1. tetragonal FeCo₂Pt₃Ni₂(1 1 0) (No. 99), film thickness 5.7 Å: r²SCAN calculated band gap 0.00 eV
2. tetragonal InAl₅(1 1 0) (No. 123), film thickness 8.3 Å: HSE03 calculated band gap 0.00 eV
3. SrLaCu2As2 (P-3m1): SG4 calculated band gap 0.00 eV
4. SrCuBi (P63/mmc): GAM calculated band gap 0.00 eV
5. rhombohedral Ga₂SnI₆ (No. 146): HSE06+D3 calculated band gap 2.67 eV
6. tetragonal ScNiAlN(1 0 0) (No. 129), film thickness 5.0 Å: r²SCAN+rVV10 calculated band gap 0.00 eV
7. monoclinic Cu₇Al₃(1 1 0) (No. 12), film thickness 3.6 Å: DFT-LDA calculated band gap 0.00 eV
8. tetragonal YNi₄Sb₂(1 0 0) (No. 136), film thickness 3.7 Å: HSE calculated band gap 0.00 eV
9. As2Se3 (P-3m1): MS1 calculated band gap 0.64 eV [expt.: As2Se3 (amorphous): optical gap = 1.8 eV (bulk glass)]
10. tetragonal RbAgHgSe₂ (No. 119): sX-LDA calculated band gap 0.76 eV
11. tetragonal InAs(0 0 1) (No. 136), film thickness 4.3 Å: HSEsol calculated band gap 2.27 eV [expt.: bulk InAs (phase not stated): band gap = 0.36 eV (typical value)]
12. tetragonal Mg₂Zn₂Al(1 0 0) (No. 127), film thickness 9.9 Å: HSE calculated band gap 0.00 eV
13. monoclinic NbV₃B₄ (No. 8): GGA-PBEsol calculated band gap 0.00 eV
14. monoclinic HfZrTiTe₆ (No. 8), sheet, 2L: DFT-LDA calculated band gap 0.00 eV
15. Ti4Mo (I4/m), (100) surface, 7.2 Å film: HISS calculated band gap 0.00 eV
16. monoclinic Sb₂Se₃ (No. 14), sheet, 2L: r²SCAN+D3(BJ) calculated band gap 1.38 eV [expt.: bulk Sb2Se3 (orthorhombic, Pnma): band gap = 1.2 eV (0 K, approximate)]
17. trigonal Rb₂HfF₆(112̄0) (No. 164), film thickness 6.1 Å: HSE calculated band gap 8.05 eV
18. monoclinic WIr₃Co₂(1 1 0) (No. 12), film thickness 10.1 Å: HSE calculated band gap 0.00 eV
19. orthorhombic ZrP₂O₇ (No. 58): HSE03 calculated band gap 5.78 eV
20. monoclinic Zn₂Ge₃O₈(1 0 0) (No. 12), film thickness 14.4 Å: HSE calculated band gap 4.42 eV
21. tetragonal YSc₄N₅(1 0 0) (No. 87), film thickness 3.6 Å: HSE calculated band gap 1.90 eV
22. LuAgSn (P63mc): HSE calculated band gap 0.00 eV
23. orthorhombic Sc₇Ge₂Te₂ (No. 44): BEEF-vdW calculated band gap 0.00 eV
24. TaNb6Mo2 (C2/m): HSEsol calculated band gap 0.00 eV
25. tetragonal CdHg₄Se₂Te₃ (No. 119): rMS-RPBEl calculated band gap 0.00 eV
26. tetragonal CePdAl₃(1 0 0) (No. 107), film thickness 8.5 Å: MS-PBEl calculated band gap 0.00 eV [expt.: bulk CePdAl3 (alloy, I4mm): band gap = 0 eV (metallic, no gap)]
27. MnNi2Ga3 (P4/mmm): HSE calculated band gap 0.00 eV
28. trigonal K₂CuCoH₆(112̄0) (No. 164), film thickness 11.1 Å: HSE calculated band gap 2.44 eV
29. orthorhombic CdZnSSe(1 0 0) (No. 31), film thickness 8.1 Å: HISS calculated band gap 3.33 eV [expt.: Cd0.5Zn0.5S0.5Se0.5 (wurtzite, P63mc): band gap = 2.45 eV (film, 300 K, optical transmission)]
30. orthorhombic CoPd₂ (No. 71): BLYP calculated band gap 0.00 eV
31. K2TlVSe4 (I-42m): HSE12 calculated band gap 2.57 eV
32. monoclinic TiTa₅(0 1 0) (No. 11), film thickness 9.2 Å: HSE calculated band gap 0.00 eV